According to r2SCAN, NiPd$_{2}$Au (#166) has a magnetic moment of 0.38 μB/atom.
At the r2SCAN level, SrNiRhAl$_{5}$ (#44) shows a ρλ figure of merit along the worst transport axis of 20.9 ×10⁻¹⁶ Ω m².
According to r2SCAN, TiNi$_{3}$Ga$_{2}$ (#164) has a compression modulus of 180 GPa.
As measured, TiN (Fm-3m) has a longitudinal speed of sound of 9.4 km/s (Brillouin scattering), a transverse speed of sound of 5.72 km/s (Brillouin scattering) and a Debye temperature of 650 K. At the r2SCAN level, TiN (#160) (remark: metallic, and in good metals electrons carry most of the heat) shows a bulk-to-shear modulus ratio of 1.47, a longitudinal sound velocity of 10.1 km s⁻¹, a speed of sound (transverse waves) of 6.05 km s⁻¹, an average sound velocity of 6.70 km s⁻¹, a Debye temperature T$_{D}$ of 938 K and a κ$_{L}$,min of 2.7 W/(m·K).
According to r2SCAN, Rh$_{4}$Cu$_{3}$Ge (#139) has a cell volume per atom of 12.9 A^3/atom.
According to r2SCAN, FeRh$_{2}$Pt$_{6}$ (#136) has a mean atoms-in-molecules (AIM) charge on Fe of 1.00 e, a mean atoms-in-molecules (AIM) charge on Rh of 0.14 e and a mean atoms-in-molecules (AIM) charge on Pt of -0.22 e.
According to r2SCAN, Sc$_{4}$PdInAl$_{2}$ (#166) has a magnitude of C$_{Q}$(In) of 42.5 MHz, a highest-frequency In NQR line of 7.08 MHz, a principal EFG component V$_{zz}$ at the Al site of 0.16 ×10²¹ V/m², an asymmetry parameter η of the Al EFG tensor of 0.00, a magnitude of C$_{Q}$(Al) of 0.567 MHz and a highest-frequency Al NQR line of 0.170 MHz.
As measured, UGa3 (Pm-3m) has a volume of 19.16 Å³/atom (diffraction). According to r2SCAN, UGa3 (Pm-3m) has a cell volume per atom of 19.3 A^3/atom.